DFT results

Q: What does hybrid DFT (HSE06) give for GaInAsSb (P$\bar{4}$m2)?
A: The calculated lowest direct band-gap energy E$_{dir}$ is 0.215 eV.

Q: What does hybrid DFT (HSE06) give for post-perovskite magnesium metagermanate (-1% biaxial strain in the (100) plane)?
A: The calculated lowest direct band-gap energy E$_{dir}$ is 4.892 eV.
Experiment gives unstrained MgGeO3 (Pbca) an optical gap of 5.68 eV (polycrystal, 295 K, diffuse reflectance).